Within MS2, a two-dimensional crystal of TiZrSe2Te2 (lattice parameters set to HfZrSe2Te2 values) (remark: doubtful) is found to have an electronic density of states near the Fermi level (within about 0.2 eV) of 0.171 states/eV per atom.
Within GW (G₀W₀@PBE), Ti2SnO6 (space group C222) is found to have a calculated min. direct gap of 5.709 eV.
CuAl5 (space group Pmmn) (at 1.5 GPa) was studied in r2SCAN meta-GGA, where its a-axis length equals 2.821 Å, its b-axis length equals 13.70 Å, its cell length c equals 4.626 Å, its crystallographic density D_x equals 3.686 g cm⁻³, its average distance from each atom to its closest neighbor equals 2.673 Å and its smallest first-neighbour distance of copper equals 2.651 Å.
ordered AlAs0.5Sb0.5 (space group R3m, no. 160) was studied in SevenNet-l3i5 (machine-learned potential), where its Voigt–Reuss–Hill shear modulus equals 23.12 GPa, its Young's modulus (Voigt–Reuss–Hill average) equals 60.95 GPa, its C11 equals 86.65 GPa, its C12 equals 37.52 GPa, its C13 equals 38.91 GPa and its C33 equals 100.4 GPa.
Na2Te3 (space group Cmce, no. 64) was studied in PBE+D3 (remark: doubtful: it relaxed to a cell whose proportions differ from the given one's by over 8%), where its directionally averaged hole effective mass (harmonic mean) equals 0.413 m₀.
Within optB88-vdW, beta-lithium beryllium silicate (ε_[010] = +0.75%, uniaxial) is found to have a calculated E_g of 6.0 eV.
Within DFT (PBE), Zn2Hg2S3Se (space group Pmm2, no. 25) (ε_[100] = +1.6%, uniaxial) is found to have an E_strain of 1.101 meV atom⁻¹ and a longitudinal stress in uniaxial tension (+) or compression (−) of 0.930 GPa.
Within DFT-LDA, cubic hafnium oxide (space group Fm-3m, no. 225) (remark: doubtful: it includes the strain energy of another functional's geometry) is found to have a ΔE relative to P42/nmc of 14.93 meV atom⁻¹.
GeTiO2Se (space group Pmm2, no. 25) was studied in HSEsol, where its calculated E_g equals 0.6 eV.
1T-SnSSe was studied in optB88-vdW (remark: without LO-TO splitting), where its highest phonon wavenumber at q = 0 (without LO–TO splitting) equals 288 cm⁻¹.
Within HSE06@PBE, BaPbO3 (space group Imma) (+0.5% uniaxial strain along [100]) is found to have a calculated min. direct gap of 0.494 eV.
Within DFT (PBE), Zn6S3Se2Te (space group P4/mmm, no. 123) is found to have a ΔE_f of -0.4 eV/atom.
ordered In0.5Al0.5Sb (space group P-4m2, no. 115) ((001) plane strained biaxially by -2.25%) was studied in HSE06 hybrid DFT, where its calculated min. direct gap equals 1.449 eV.
ordered Sn1.5Ge0.5C (space group Imm2, no. 44) was studied in PBE+D3(BJ), where its electronic density of states near the Fermi level (within about 0.2 eV) equals 0.097 states/eV per atom.
Within HSE06@PBE, InCl (space group Cmcm) is found to have a calculated E_g of 1.6 eV.
A15 V3Si (space group Pm-3n) was studied in DFT (PBEsol) (remark: doubtful: the average over energy may be far from the value at the Fermi level itself, and can even change the other way), where its electronic density of states near the Fermi level (within about 0.2 eV) equals 1.519 states/eV per atom.
zinc metastannate (space group R32, no. 155) (under an applied pressure of 5 GPa) was studied in DFT (PBE), where its directionally averaged hole effective mass (harmonic mean) equals 1.666 m₀.
Within r2SCAN meta-GGA, TiNbO4 (space group Cmmm, no. 65) is found to have a ΔE_f of -3.1 eV/atom.
Within EAM (force field), TiW3 (space group C2/m) (+1% uniaxial strain along [010]) is found to have an atomic volume of 16 Å³/atom.
Sn2CSi (space group P3m1, no. 156) (ε_[0001] = +1.2%, uniaxial) was studied in DFT (PBEsol), where its atomic volume equals 21 Å³/atom.
CdZn2S2Te (space group Imm2, no. 44) was studied in MACE-MPA-0 (machine-learned potential), where its bulk modulus K equals 51 GPa.
When unstrained NbN (P-6m2) is measured, the volume is 10.44 Å³/atom (diffraction). WC-type NbN (space group P-6m2) (+2% biaxial strain in the (0001) plane) was studied in DFT (PBEsol), where its atomic volume equals 11 Å³/atom.
Within PET-OMAD-S (machine-learned potential), rock salt titanium nitride (space group Fm-3m, no. 225) ((001) plane strained biaxially by +2.25%) (remark: without LO-TO splitting) is found to have a highest phonon wavenumber at q = 0 (without LO–TO splitting) of 554 cm⁻¹.
Within r2SCAN meta-GGA, HfZrSi3 (space group Cc) (-2.4% biaxial strain in the (001) plane) is found to have an electronic density of states near the Fermi level (within about 0.2 eV) of 0.428 states/eV per atom, an E_strain of 9.484 meV atom⁻¹ and a mean in-plane stress σ_∥ (positive = tensile) of -3.738 GPa.
K2NiF4-type Sr2MnO4 (ε_[110] = +2%, uniaxial) was studied in LAK, where its magnetization M equals 0.0 μ_B/atom.
Within DFT (PBEsol), VFeGe (space group P-62m, no. 189) is found to have a calculated E_g of 0.0 eV.
Within DFT-LDA, CuSbS2 (space group Pnma) (+5.4% shear strain between [100] and [001]) is found to have a directionally averaged hole effective mass (harmonic mean) of 0.854 m₀.
In experiments on unstrained AlH3 (α, R-3c), a = 4.449, c = 11.804 Å. alpha-aluminum hydride (ε_[0001] = +1%, uniaxial) was studied in DFT (PBE) (remark: doubtful), where its a-axis length equals 4.463 Å.
praseodymium oxychloride (space group P4/nmm, no. 129) was studied in r2SCAN meta-GGA, where its magnetization M equals 0.7 μ_B/atom.
TiHf2NbS8 (space group Cmm2, no. 35) was studied in MACE-MPA-0 (machine-learned potential), where its atomic volume equals 21 Å³/atom.
Ba2ZrTe4 (space group I4/mmm, no. 139) was studied in PET-OMat-S (machine-learned potential), where its Voigt–Reuss–Hill shear modulus equals 12.66 GPa, its Young's modulus (Voigt–Reuss–Hill average) equals 33.97 GPa, its C11 equals 65.31 GPa, its C12 equals 16.25 GPa, its C13 equals 23.26 GPa and its C33 equals 65.02 GPa.
CeRhCd2In3 (space group P-4m2, no. 115) was studied in DFT (PBEsol), where its atomic volume equals 22 Å³/atom.